## orthorhombic Zr2CN [Pmmm]
SevenNet-0 (machine-learned potential) results
energy relative to the C2/m order: 6.791 meV/atom

## monoclinic SnPTe3 [P21/c]
MACE-MPA-0 (machine-learned potential) results
bulk modulus: 20 GPa

## α-BiFeO3, at 1.5 GPa
DFT-HSE06 results
theoretical band gap: 3.25 eV

## trigonal In3GaSe3S [P3m1], -2.4% biaxial strain in the (0001) plane, other dimensions held
PBE+D3(BJ) results
mean distance to the nearest neighbour: 2.557 Å
shortest distance from S to its first shell of neighbours: 2.519 Å
longest distance from S to its first shell of neighbours: 2.519 Å

## pyrite-type FeTe2
MACE-MPA-0 (machine-learned potential) results
remark: doubtful: it includes the strain energy of another functional's geometry
formation energy: -0.19 eV per atom
experiment: FeTe2 (Pnnm): formation enthalpy = -17.2 kcal/mol (298 K)

## Hf4CN3 [Pm-3m], at 7.5 GPa
PET-OMat-S (machine-learned potential) results
volume: 11.5 Å³ per atom

## In3V3N8 [Pm]
DFT (LDA) results
remark: doubtful
hole mass (harmonic mean over directions): 1.595 m_e

## L10 FePd, at 2.5 GPa
DFT-PBEsol results
density of states within about 0.2 eV of the Fermi level: 0.617 states/eV per atom
mean Fermi velocity: 4.742 10⁵ m/s
spin polarisation near the Fermi level: -57.22 %
largest spin moment on one atom: 2.852 μB
experiment: FePd (P4/mmm) at ambient pressure: ordered moment = 3.01 μB (for Fe, extrapolated from room temperature to 0 K, by neutron diffraction)